Co2Ga3Ti3 (P-62m) by DFT-PBEsol => volume 13.9 Å³ per atom
AuLa2LiO2Se2 (P-4m2), (001)-plane biaxial strain: +2.4% by MACE-MPA-0 (machine-learned potential) => volume 19.8 Å³ per atom
AgF5Fr (C2/m), (010)-plane biaxial strain: +2% by DFT-r2SCAN => volume 19.3 Å³ per atom
rock-salt TiC (Fm-3m) by DFT-r2SCAN => volume 10.1 Å³ per atom [experimental value: volume 10.13 Å³/atom (diffraction)]